First-principles data

Calculations on Cd2GaTaBi4 (Pmm2) with r²SCAN (remark: doubtful) yield a shear modulus (Hill average) of 7.67 GPa, a Young's modulus (Hill average) of 21.61 GPa, a Poisson's ratio (Hill average) of 0.409, a longitudinal speed of sound in a polycrystal of 2.543 km/s, a transverse speed of sound in a polycrystal of 0.995 km/s and an elastic Debye temperature of 102.5 K.

Calculations on Mg4PCl5 (P-62m) with PET-OMAD-S (machine-learned potential) yield a shear modulus (Hill average) of 11.30 GPa, a Young's modulus (Hill average) of 30.67 GPa, an elastic constant C11 of 46.40 GPa, an elastic constant C12 of 39.61 GPa, an elastic constant C13 of 14.26 GPa and an elastic constant C33 of 95.47 GPa.

Calculations on the Mo-Cr-Bi compound MoCrBi4 (No. 5) with PET-OMat-S (machine-learned potential) yield a shear modulus (Hill average) of 21.94 GPa, a Young's modulus (Hill average) of 58.19 GPa, a Poisson's ratio (Hill average) of 0.326, a longitudinal speed of sound in a polycrystal of 2.895 km/s, a transverse speed of sound in a polycrystal of 1.470 km/s and an elastic Debye temperature of 163.8 K.

With PBE, we obtain for Sc2InN3 (scandium indium nitride) (No. 164) a shear modulus (Hill average) of 114.6 GPa, a Young's modulus (Hill average) of 285.2 GPa, an elastic constant C11 of 372.8 GPa, an elastic constant C12 of 103.3 GPa and an elastic constant C13 of 89.54 GPa.

Calculations on the Ta-Mn-Sn compound Ta3Mn3Sn2 (No. 187) with MACE-MPA-0 (machine-learned potential) yield a shear modulus (Hill average) of 33.87 GPa, a Young's modulus (Hill average) of 91.92 GPa, an elastic constant C11 of 171.6 GPa, an elastic constant C12 of 107.2 GPa, an elastic constant C13 of 61.45 GPa and an elastic constant C33 of 167.2 GPa.

Calculations on In5AlP2As4 (No. 8) with PET-OMAD-S+D3(BJ) (machine-learned potential) yield a shear modulus (Hill average) of 27.46 GPa, a Young's modulus (Hill average) of 72.09 GPa, a Poisson's ratio (Hill average) of 0.313, a Vickers hardness (empirical estimate) of 4.146 GPa, a longitudinal speed of sound in a polycrystal of 4.393 km/s and a transverse speed of sound in a polycrystal of 2.293 km/s.

Calculations on KLaSn2O6 (potassium lanthanum tin oxide) (No. 123) with PBE yield a shear modulus (Hill average) of 83.62 GPa, a Young's modulus (Hill average) of 210.4 GPa, a Poisson's ratio (Hill average) of 0.258, a longitudinal speed of sound in a polycrystal of 6.475 km/s and a transverse speed of sound in a polycrystal of 3.696 km/s.

With PET-MAD-S 1.6 (machine-learned potential), we obtain for face-centered cubic gold a shear modulus (Hill average) of 22.07 GPa, a Young's modulus (Hill average) of 62.33 GPa, an elastic constant C11 of 140.4 GPa, an elastic constant C12 of 106.7 GPa, an elastic constant C44 of 26.44 GPa and a Poisson's ratio (Hill average) of 0.412. When it is measured, the shear modulus is 27 GPa (polycrystal, pure, annealed), the Young's modulus is 78.5 GPa (fcc, hard-drawn metal), the C11 is 192.44 GPa (single crystal, 296.5 K), the C12 is 157 GPa (fcc, single crystal, 298 K), the C44 is 42.4 GPa (cubic, 298 K) and the Poisson's ratio is 0.44 (polycrystal, 295 K).

Calculations on RuNiSi4 (ruthenium nickel silicide) (No. 166) with MACE-MPA-0 (machine-learned potential) yield a shear modulus (Hill average) of 18.14 GPa, a Young's modulus (Hill average) of 52.37 GPa, an elastic constant C11 of 172.1 GPa, an elastic constant C12 of 139.0 GPa, an elastic constant C13 of 135.8 GPa and an elastic constant C33 of 234.9 GPa.

With PBE+D3(BJ), we obtain for Bi2Te3 (R-3m) a shear modulus (Hill average) of 23.27 GPa, a Young's modulus (Hill average) of 57.77 GPa, an elastic constant C11 of 74.57 GPa, an elastic constant C12 of 18.06 GPa and an elastic constant C13 of 26.48 GPa. In experiments on Bi2Te3 (R-3m), the shear modulus is 18 GPa (polycrystal, 300 K, resonant ultrasound), the Young's modulus is 32 GPa, the C11 is 68.47 GPa (single crystal, 300 K), the C12 is 21.77 GPa (single crystal, 300 K) and the C13 is 27.04 GPa (single crystal, 300 K, sound velocity).

With PET-OMAD-S (machine-learned potential), we obtain for MgCd7Se3Te5 (No. 8) a shear modulus (Hill average) of 12.97 GPa, a Young's modulus (Hill average) of 35.32 GPa, a Poisson's ratio (Hill average) of 0.361, a longitudinal speed of sound in a polycrystal of 3.288 km/s, a transverse speed of sound in a polycrystal of 1.531 km/s and an elastic Debye temperature of 162.3 K.

With SevenNet-l3i5 (machine-learned potential), we obtain for HfWO4 (hafnium tungsten oxide) (No. 7) a shear modulus (Hill average) of 70.67 GPa, a Young's modulus (Hill average) of 190.9 GPa, a Poisson's ratio (Hill average) of 0.351, a longitudinal speed of sound in a polycrystal of 5.534 km/s, a transverse speed of sound in a polycrystal of 2.652 km/s and an elastic Debye temperature of 390.6 K.